Experimentally, unstrained ZnSe (wurtzite, P63mc) has a band gap of 2.8 eV (300 K, direct). Within GLLB-SC, hexagonal zinc(II) selenide [P6_3mc] (same cell size and shape as ZnS) is found to have a theoretical minimum direct band gap of 3.273 eV.
Measurements on BP (F-43m) find a Poisson's ratio of 0.19, a Vickers hardness of 33 GPa (indentation) and a Debye temperature of 985 K. zinc-blende BP [F-43m] was studied in WC, where its Hill-averaged Poisson ratio equals 0.136, its empirically estimated Vickers hardness equals 24.69 GPa, its isotropic aggregate VP equals 11.38 km s⁻¹, its polycrystalline transverse sound velocity equals 7.386 km s⁻¹ and its ΘD (elastic) equals 1066 K.
In2AsSb [R-3m] (+2% biaxial strain in the (10-10) plane, other dimensions held) was studied in PBE, where its average nearest-neighbour interatomic distance equals 2.945 Å, its distance from indium to the closest atom in its first coordination shell equals 2.883 Å and its distance from indium to the furthest atom in its first coordination sphere equals 3.159 Å.
Within PBE, beta-germanium(IV) nitride ((0001) in-plane biaxial strain of +2%) is found to have a me* of 0.20 m_0.
monoclinic magnesium zinc oxide Mg3ZnO4 [C2/m] (C2/m-type order, 46% pairs of dissimilar atoms) was studied in PBEsol, where its E − E(C2/m order, 42% unlike pairs) equals -0.841 meV atom⁻¹.
Within PBEsol, SnGe2 [C2/m] (+1% biaxial strain in the (001) plane) is found to have a distance from tin to the furthest atom in its first coordination sphere of 2.832 Å and a perpendicular strain ε⊥ along the (001) normal of -0.722 %.
Within PET-MAD-S 1.6+D3(BJ) (machine-learned potential), rhombohedral Mg2Zn3S4Se [R3m] (remark: without LO-TO splitting) is found to have a highest optical phonon frequency at Γ of 413 cm-1.
Measurements on unstrained Ni3S2 (R32) find a density of 5.87 g/cm³. Measurements on unstrained Ni3S2 (heazlewoodite, R32) find a = 5.73, c = 7.13 Å. rhombohedral nickel subsulphide [R32] (uniaxial strain ε = -2.4% along [11-20]) was studied in PBEsol, where its c-axis lattice parameter equals 7.034 Å, its density equals 6.255 g/cc, its average nearest-neighbour interatomic distance equals 2.196 Å, its distance from nickel to the closest atom in its first coordination shell equals 2.194 Å, its distance from nickel to the furthest atom in its first coordination sphere equals 2.510 Å and its average transverse strain equals 0.851 %.
CuN2 [Cmcm] (at 20 GPa) was studied in LDA, where its volume equals 7.9 Å^3/atom.
Within LAK, cubic zirconium titanium carbide Zr3TiC4 [Pm-3m] (same cell size and shape as HfZr3C4) (remark: doubtful) is found to have a N(E) within ~0.2 eV of EF of 0.105 states/eV per atom.
When CdSe (P63mc) is measured, the C33 is 83.55 GPa (hexagonal, single crystal, 298 K), the C44 is 13.2 GPa (at room temperature, on a single crystal), the Poisson's ratio is 0.37, the longitudinal speed of sound is 3.68 km/s (polycrystal, 295 K, ultrasonic pulse-echo), the transverse speed of sound is 1540 m/s, or 1.54 km/s (hexagonal, class 6mm, piezoelectrically stiffened shear mode v4D) and the Debye temperature is 181 K. Within PBEsol, wurtzite cadmium(II) selenide is found to have a C33 of 82.90 GPa, a C44 of 12.84 GPa, a Hill-averaged Poisson ratio of 0.368, an isotropic aggregate VP of 3.576 km s⁻¹, a polycrystalline transverse sound velocity of 1.635 km s⁻¹ and a ΘD (elastic) of 179.9 K.
Within GFN1-xTB (tight binding), cubic cadmium magnesium gallium oxide CdMgGa4O8 [F-43m] ((001) in-plane biaxial strain of +2%) is found to have a volume of 11.7 Å^3/atom.
Within PBEsol, orthorhombic Fe-Co-Pd-Ni compound FeCoPdNi [Pmmm] (same cell size and shape as FePtPdNi) is found to have an average nearest-neighbour interatomic distance of 2.620 Å and a mean distance d_avg of the 12 nearest atoms from the Co site of 2.644 Å.
CsCl-type PdIn (uniaxial strain ε = -1% along [110]) was studied in LDA, where its N(E) within ~0.2 eV of EF equals 0.357 states/eV per atom and its average Fermi velocity equals 10.21 10⁵ m/s.
Within rev-vdW-DF2, alpha-quartz SiO2 [P3121] (-2% biaxial strain in the (0001) plane) is found to have a total energy per atom referenced to zero strain of 3.136 meV atom⁻¹ and an average of the two in-plane principal stresses (tension taken as positive) of -1.905 GPa.
cubic strontium hafnium lead oxide Sr2HfPbO6 [Fm-3m] (same cell size and shape as Sr2TiPbO6) was studied in PBE, where its me* equals 0.35 m_0.
Within PBEsol, PbCaSb4O12 [P-31m] is found to have an E_form of -1.76 eV/atom.
Experiment gives NaH2N (Fddd) at ambient pressure a volume of 11.79 Å³/atom (diffraction). Within PET-OMat-S (machine-learned potential), tetragonal NaH2N [I-4] (at 2 gigapascals) is found to have a volume of 11.3 Å^3/atom.
Within r2SCAN, Pt4GeSi3 [Cmc21] (+0.5% biaxial strain in the (001) plane) is found to have a distance from platinum to the furthest atom in its first coordination sphere of 3.052 Å and a perpendicular strain ε⊥ along the (001) normal of -0.496 %.
Experimentally, NaAlTe2 (I4/mcm) has a = 8.31 Å. Within PBEsol, tetragonal sodium aluminum telluride NaAlTe2 [I4/mcm] is found to have a density of 4.528 g/cc, an average nearest-neighbour interatomic distance of 2.834 Å, an a of 8.126 Å, a c-axis lattice parameter of 6.780 Å and a mean distance d_avg of the 4 nearest atoms from the Al site of 2.648 Å.
monoclinic Fe-Ni-Zn-Al compound FeNi2ZnAl2 [Pm] (uniaxial strain ε = -1% along [001]) was studied in PET-OMat-S (machine-learned potential), where its total energy per atom referenced to zero strain equals 0.570 meV atom⁻¹ and its tension-positive uniaxial stress equals -1.518 GPa.
Within HSE06, an atomically thin sheet of molybdenum(IV) sulfide (uniaxially strained by -1% along a shortest lattice vector) is found to have a conduction band minimum below the vacuum level of 4.12 eV.
Ca2TiSnO6 [Fm-3m] was studied in rigid-ion Morse (force field) (remark: without LO-TO splitting), where its highest optical phonon frequency at Γ equals 946 cm-1.
orthorhombic ScHO2 [Cmc2_1] was studied in LDA (remark: doubtful: it includes the strain energy of another functional's geometry), where its structural energy difference relative to the R-3m form equals -18.31 meV atom⁻¹.
monoclinic Sr4ICl7 [Pm] was studied in vdW-DF-cx, where its volume equals 26.7 Å^3/atom.
Within PBE, orthorhombic HfVAsP [Imm2] is found to have a density of 8.244 g/cc, an average nearest-neighbour interatomic distance of 2.533 Å, an a of 3.299 Å, a length of lattice vector b of 3.445 Å, a c-axis lattice parameter of 11.88 Å and a mean distance d_avg of the 6 nearest atoms from the Hf site of 2.672 Å.
orthorhombic tungsten vanadium oxide WVO4 [Cmmm] (uniaxial strain ε = +1% along [010]) was studied in PBE, where its volume equals 10.9 Å^3/atom.
MnP-type palladium monosilicide ((010) in-plane biaxial strain of +3%) was studied in PBEsol, where its distance from palladium to the furthest atom in its first coordination sphere equals 2.948 Å and its perpendicular strain ε⊥ along the (010) normal equals -5.065 %.
Within LDA (VWN), Ru2Ni [P63/mmc] is found to have a theoretical band gap Eg of 0.00 eV.
Within PBEsol, tetragonal tantalum phosphide TaP4 [P4/mmm] is found to have an E_form of -0.29 eV/atom.
Zn4SSe2Te [C2/m] was studied in RPBE, where its N(E) within ~0.2 eV of EF equals 0.119 states/eV per atom.
rhombohedral Sn3SiO8 [R-3] was studied in HSE06@PBE (remark: doubtful: the k-points may have missed a band edge, or a crossing of bands), where its theoretical band gap Eg equals 2.97 eV.